Calculated properties

Formula & Space group & System & Method & Remark & Result & lab value \\
\hline
tantalum pentoxide & No. 65 & under +4.5% shear between [001] and [100] & rMGGAC & - & calculated VBM–CBM gap 2.8 eV & unstrained Ta2O5 (phase not stated): band gap 3.9 eV \\
Ta3Ti3Ge2Si & No. 189 & - & PET-OMat-S (machine-learned potential) & - & VRH shear modulus G 88.84 GPa; Hill Young's modulus EH 226.7 GPa; elastic tensor component C11 288.1 GPa; elastic tensor component C12 103.4 GPa; elastic tensor component C13 126.1 GPa; elastic tensor component C33 231.0 GPa & - \\
Sr4SnSe5 & No. 166 & - & DFT-LDA & - & frequency of the lowest Γ-point optical mode (negative values denote imaginary frequencies) 46.38 cm^-1 & - \\
Ca2Cu2Ge2C & No. 12 & - & HSE12s & - & V/N 18 A^3/atom & - \\
AuSbO4 & No. 82 & - & DFT-LDA & - & mh* (harmonic average over directions) 2.014 m_e & - \\
Cs2PoBrCl5 & No. 107 & (100) in-plane biaxial strain of +3%, no out-of-plane cell relaxation & DD-r2SCANH & - & calculated Eg^dir 5.591 eV & - \\
YSc2In3S6 & C2/m & - & DFT-LDA & - & mh* (harmonic average over directions) 0.278 m_e & - \\
MgInAlSe4 & No. 82 & - & r2SCAN+D4 & - & relative permittivity εr (electronic contribution, averaged over directions) 5.370; zero-frequency electronic refractive index (directional average) 2.317; birefringence (ne − no) 0.037 & - \\
Li2InCl3 & No. 115 & at 4 gigapascals & DFT-LDA & without LO-TO splitting & highest phonon wavenumber at q = 0 (without LO–TO splitting) 517 cm^-1 & - \\
LuScZnIn & No. 139 & (110) in-plane biaxial strain of +3%, no out-of-plane cell relaxation & HSE06 hybrid DFT & - & density of electronic states g(E) within roughly 0.2 eV on either side of the Fermi level 0.550 states/eV per atom; strain energy 17.52 meV/atom; mean in-plane stress σ∥ (positive = tensile) 3.952 GPa & - \\
WAgGa & No. 129 & - & PET-MAD-S 1.6 (machine-learned potential) & - & VRH shear modulus G 54.06 GPa; Hill Young's modulus EH 142.8 GPa; elastic tensor component C11 205.9 GPa; elastic tensor component C12 122.3 GPa; elastic tensor component C13 106.6 GPa; elastic tensor component C33 142.1 GPa & - \\
RbAg3Se2 & No. 164 & - & DFT (PBEsol) & - & zero-frequency electronic refractive index (directional average) 2.373 & - \\
Ca3YLu2Co6 & No. 65 & - & r2SCAN meta-GGA & - & formation energy 0.3 eV per atom & - \\
Ag2BrCl & No. 65 & using the Na2BrCl cell parameters & HSE06 hybrid DFT & - & calculated VBM–CBM gap 2.7 eV & - \\
MgCdGe2As4 & No. 82 & - & r2SCAN meta-GGA & - & electron effective mass m* 0.06 m_e & - \\
NaLiAl2O4 & R-3m & 2 + 2 superlattice & TM & - & calculated VBM–CBM gap 5.4 eV & - \\
K2FeGeTe4 & No. 121 & - & SevenNet-l3i5+D3(BJ) (machine-learned potential) & without LO-TO splitting & highest phonon wavenumber at q = 0 (without LO–TO splitting) 200 cm^-1 & - \\
BaPtTlSn2 & Imm2 & - & MACE-MPA-0 (machine-learned potential) & - & bulk modulus K 47 GPa & - \\
PdAgC2 & No. 194 & using the PdAgO2 cell parameters & HSE06 hybrid DFT & - & calculated VBM–CBM gap 0.0 eV & - \\
V2Pt & No. 69 & - & PET-OMat-S (machine-learned potential) & without LO-TO splitting & highest phonon wavenumber at q = 0 (without LO–TO splitting) 309 cm^-1 & - \\
SrCa4CdTe6 & No. 12 & - & rev-vdW-DF2 & - & frequency of the lowest Γ-point optical mode (negative values denote imaginary frequencies) 33.01 cm^-1 & - \\
Sc5AlN6 & Cmmm & - & r2SCAN meta-GGA & doubtful & frequency of the lowest Γ-point optical mode (negative values denote imaginary frequencies) -116.7 cm^-1 & - \\
Sn2Ge2Se3Te & No. 6 & - & r2SCAN+rVV10 & - & lattice constant a 4.714 Å; cell parameter along the b axis 4.025 Å; length of lattice vector c 11.37 Å; crystal density 5.752 g cm⁻³; ⟨dNN⟩ 2.652 Å; conventional-cell β 90.02 deg & - \\
zircon-type lutetium phosphate & No. 141 & -3% uniaxial deformation along [001] & sX-LDA & - & calculated VBM–CBM gap 7.9 eV & unstrained LuPO4 (I41/amd): optical gap 8.6 eV (host exciton creation energy) \\